{"compound": "rhombohedral double perovskite Ba2BiTaO6", "system": "under 5 GPa pressure", "measured": "Ba2BiTaO6 (R-3): band gap 3.2 eV (film, 40 nm, optical absorption)", "method": "HSE06", "calculated direct band gap [eV]": 3.534}